PBEsol predicts that RuCoNi (space group I4mm) has a mean atomic volume of 11.4 Å^3/atom.
PBEsol predicts that Pt2Cu3 (space group P42/m) has a mean atomic volume of 12.9 Å^3/atom.
rVV10 gives InGa3TeSe3 (space group Cm) a mean atomic volume of 28.6 Å^3/atom.
MACE-MPA-0+D3(BJ) (machine-learned potential) gives triclinic Mg2AgAuIn2Te6 (space group #1) a mean atomic volume of 33.1 Å^3/atom.
PET-OMat-S (machine-learned potential) gives hexagonal close-packed lithium a mean atomic volume of 20.1 Å^3/atom. Experiment gives it a volume of 21.34 Å³/atom (78 K, diffraction).
HISS+SOC gives orthorhombic La3YSi4 (space group #38) a mean atomic volume of 24.7 Å^3/atom.
PET-MAD-S 1.6 (machine-learned potential) gives cubic LiTaIrAl (space group #216) a mean atomic volume of 14.4 Å^3/atom.
PET-OMat-S (machine-learned potential) gives tetragonal Pu2Ni2Sn (space group #127) (remark: not the ground state) a mean atomic volume of 19.7 Å^3/atom.
PET-OMAD-S+D3(BJ) (machine-learned potential) gives Zn5In2TeSe7 (space group Cm) a mean atomic volume of 24.0 Å^3/atom.
r2SCAN predicts that orthorhombic Fe2Co7Si3 (space group #71) has a mean atomic volume of 10.8 Å^3/atom.
PBEsol predicts that hexagonal Hf3Cu4Si2 (space group #189) has a mean atomic volume of 14.7 Å^3/atom.
MS-PBEl predicts that orthorhombic Nb2WRh3Al6 (space group #65) has a mean atomic volume of 14.7 Å^3/atom.
r2SCAN gives tetragonal Zr2FePtSb2 (space group #122) a mean atomic volume of 20.2 Å^3/atom.
r²SCAN+D3(BJ) gives monoclinic VPtSe3Te (space group #6) a mean atomic volume of 22.2 Å^3/atom.
PET-OMat-S (machine-learned potential) gives tetragonal ordered BaSe0.5Te0.5 (space group #123) a mean atomic volume of 41.1 Å^3/atom.
r2SCAN gives tetragonal Zr2Pt2GaBi (space group #122) a mean atomic volume of 21.3 Å^3/atom.
r2SCAN predicts that monoclinic Ca3Ni2Ga4 (space group #12) has a mean atomic volume of 20.3 Å^3/atom.
r²SCANh predicts that Cs2MgCrH6 (space group P-3m1) has a mean atomic volume of 17.4 Å^3/atom.
r2SCAN predicts that monoclinic MgCd2STeSe (space group #15) has a mean atomic volume of 23.3 Å^3/atom.
r2SCAN gives rhombohedral ordered Mg0.5Cd0.5Te (space group #160) a mean atomic volume of 34.5 Å^3/atom.
r2SCAN predicts that orthorhombic Ti2ZnN (space group #63) has a mean atomic volume of 12.6 Å^3/atom.
r2SCAN gives InFeIr2O7 (space group Imma) (remark: not the ground state; doubtful) a mean atomic volume of 10.9 Å^3/atom.
r2SCAN gives ZrTiN2 (space group C2/m) a mean atomic volume of 10.9 Å^3/atom.
r2SCAN predicts that triclinic Ag2HPS4 (space group #1) has a mean atomic volume of 19.8 Å^3/atom.